Simulation summary

PBE+U gives YNiSb (F-43m) an atomic volume of 21.7 Å³ per atom. Experimentally, it has a volume of 20.96 Å³/atom (diffraction).
r2SCANh gives CdSb (Pbca) a shear modulus of a randomly oriented polycrystal of 23.5 GPa, a polycrystalline Young's modulus E of 60.5 GPa, an aggregate Poisson's ratio of 0.287, an elastic stiffness coefficient c11 of 73.1 GPa, an elastic stiffness coefficient c12 of 34.5 GPa and an elastic stiffness coefficient c13 of 28.9 GPa.
r2SCAN+rVV10 predicts that FeB-type PtY has an atomic volume of 21.8 Å³ per atom.
r2SCANh predicts that cementite (Fe3C) (Pnma) has a net magnetization of 2.02 μ_B/atom. When it is measured, the saturation moment per atom is 1.2 μB (cementite, 291 K, average per Fe atom at 18 C).
RPBE gives cubic perovskite CsCaCl3 (Pm-3m) a calculated energy gap of 5.41 eV.
r2SCANh predicts that perovskite KMgF3 (Pm-3m) (remark: the highest of several) has a LO(Γ) frequency of 572 cm^-1.
r2SCAN-L gives defect chalcopyrite zinc thiogallate an a-axis lattice constant of 5.313 Å and a cell parameter along the c axis of 10.402 Å. In the lab, it shows a = 5.274, c = 10.44 Å (thiogallate).
r2SCAN+D3 gives rock-salt cobalt(II) oxide (remark: D3 may have made this false) an atomic volume of 9.6 Å³ per atom. When CoO (Fm-3m) is measured, the volume is 9.65 Å³/atom (diffraction).
DFT (PBEsol) gives Cd₄As₂I₃ (#205) an a-axis lattice constant of 12.963 Å. In experiments on Cd4As2I3 (Pa-3), a = 12.993 Å (diffraction).
rev-vdW-DF2 gives SmAlO3 (Pnma) a bulk modulus B of 189 GPa. In the lab, it shows a bulk modulus of 198 GPa (perovskite, isotropic aggregate).
SCAN gives magnesium metasilicate ilmenite a formation energy of -3.00 eV/atom. Experiment gives it a formation enthalpy of -1486.6 kJ/mol (ilmenite, 298.15 K).
DFT (PBEsol) predicts that spinel Sn3N4 (Fd-3m) has an atomic volume of 13.2 Å³ per atom.
revPBE+D3 predicts that tungsten oxytetrafluoride (WOF₄) (#2) (remark: D3 may have made this false) has a formation energy of -2.48 eV/atom. As measured, WOF4 (C2/m) has a formation enthalpy of -333.3 kcal/mol (298 K).
r2SCANh gives CdI2-type titanium dichloride (#164) a calculated Eg^dir of 2.32 eV.
PBEsol with ACBN0's U's predicts that ZrCuCsS₃ (#63) (using the r²SCAN-relaxed structure) has a calculated energy gap of 0.95 eV. In the lab, it shows a band gap of 1.42 eV (diffuse reflectance).
MS2 gives marcasite-type FeSe2 (Pnnm) a net magnetization of 0.00 μ_B/atom.
optB86b-vdW predicts that cadmium tin phosphide chalcopyrite has a longitudinal sound speed of 4.56 km/s, a S-wave velocity VS of 2.44 km/s and a Debye temp. of 272 K. Experimentally, it has a Debye temperature of 264 K (chalcopyrite).
r2SCAN meta-GGA predicts that rock-salt LaP (Fm-3m) has a calculated energy gap of 0.10 eV.
r2SCAN+D4 predicts that Au₂Zr (#139) (remark: in its own antiferromagnetic order) has a net magnetization of 0.00 μ_B/atom.
DFT (PBEsol) gives tetragonal potassium azide an electronic part of the relative permittivity (εel) of 2.60. Experimentally, it has an electronic permittivity of 2.3.
r2SCAN+D3 predicts that Ti₁₀SrBa₉O₃₀ (#75) has an electronic part of the relative permittivity (εel) of 5.55.
BLYP predicts that C14 Laves phase NbFe2 (P63/mmc) has an a-axis lattice constant of 4.848 Å and a cell parameter along the c axis of 8.020 Å. Experimentally, it has a = 4.835, c = 7.88 Å (C14).
MS2 predicts that tricalcium tungstate (Ca₃WO₆) (#14) has a calculated energy gap of 3.47 eV. When it is measured, the band gap is 3.6 eV (powder, diffuse reflectance).
optB86b-vdW gives scheelite-type zirconium germanate a calculated Eg^dir of 4.00 eV.
r2SCAN0 predicts that bismuthinite (bismuth sulfide) (#62) has a formation energy of -0.39 eV/atom. When it is measured, the formation enthalpy is -143.1 kJ/mol, or -0.2966 eV/atom (orthorhombic, 298 K).
HSEsol predicts that CsCl-type AuSc has an a-axis lattice constant of 3.361 Å. Experimentally, it has a = 3.369 Å (experimental lattice constant quoted from earlier work).
mTASK predicts that zinc-blende indium antimonide (#216) (r2SCAN+rVV10 optimized structure) has a calculated energy gap of 0.78 eV. As measured, it has a band gap of 0.17 eV (ZnS type, 298 K).
revPBE+D3 predicts that alpha-potassium bifluoride (#140) (remark: the highest polar mode's) has a zone-center TO phonon frequency of 1408 cm^-1.
r2SCAN meta-GGA gives MnFe₂Si (#225) an atomic volume of 10.8 Å³ per atom. In experiments on MnFe2Si (Fm-3m), the volume is 10.92 Å³/atom (diffraction).
r2SCANh predicts that cubic SrTiO3 (Pm-3m) (remark: of the electrons alone, at long wavelengths) has a refractive index n of 2.29 and a linear birefringence of 0.000. When SrTiO3 (Pm-3m) is measured, the refractive index is 2.38 (cubic perovskite, single crystal, n0). When SrTiO3 (phase not stated) is measured, the size of the birefringence is 0.0024 (single crystal, fully 18O-substituted, approximate low-temperature maximum, under 1.40 kV/cm along [110], rotating analyzer).
r2SCAN+D3 gives rock-salt calcium selenide (remark: without LO-TO splitting) a highest-frequency Γ mode without LO–TO splitting of 187 cm^-1. Experiment gives CaSe (Fm-3m) a highest zone-centre phonon of 168 cm⁻¹ (single crystal, infrared reflection).
RPBE predicts that AlNb₄C₃ MAX phase has a formation energy of -0.55 eV/atom.